DFT results

## AuCoNa$_2$O$_4$ (Pm, no. 6), at a pressure of 6 GPa
vdW-DF-C09 results
maximum site-projected spin moment: 1.477 μB

## VFe5Cu2 (I4/mmm)
SevenNet-0 (machine-learned potential) results
formation energy from the elements: 0.00 eV/atom

## Ag$_2$PdSn$_4$ (C2/m, no. 12)
HSE06 results
Debye temperature derived from elastic moduli: 200.5 K

## Ag$_2$AlCuSc$_4$ (R$\bar{3}$m, no. 166)
r2SCAN+SOC results
formation energy from the elements: -0.33 eV/atom

## O$_2$S$_2$Sr$_2$Zr (I4/mmm, no. 139)
SevenNet-0 (machine-learned potential) results
formation energy from the elements: -2.61 eV/atom

## Mg2SOCl2 (C2)
HSE12s results
calculated direct gap E$_g$,dir: 4.249 eV
direction-averaged hole mass m$_h$ (harmonic mean): 1.275 mₑ

## Ni2AuIn2 (P3m1)
LDA results
remark: doubtful: it includes the strain energy of another functional's geometry
formation energy from the elements: -0.20 eV/atom

## ordered Cd$_{0.125}$Zn$_{0.875}$S$_{0.625}$Se$_{0.375}$ (P3m1, no. 156)
SevenNet-0 (machine-learned potential) results
incompressibility: 63 GPa

## AuBiCa (P6$_3$/mmc, no. 194)
LDA results
average volume per atom: 25.3 Å³ per atom
experimental value: AuBiCa (F-43m): volume = 26.80 Å³/atom (diffraction)

## Ir$_2$Mo$_3$NiSi$_3$ (P3m1, no. 156)
r2SCAN results
theoretical density: 9.463 g/cm3
average nearest-neighbor distance ⟨d$_{NN}$⟩: 2.450 Å
lattice parameter along the a axis: 3.928 Å
lattice parameter c: 10.71 Å
mean distance d$_{avg}$ of the 8 nearest atoms from the Ir site: 2.560 Å

## Br$_3$InMg (Pnma, no. 62)
r2SCAN results
average volume per atom: 29.3 Å³ per atom
experimental value: volume = 28.69 Å³/atom (diffraction)

## Mg$_2$O$_4$Sc (I4/mmm, no. 139)
MACE-MPA-0 (machine-learned potential) results
average volume per atom: 12.5 Å³ per atom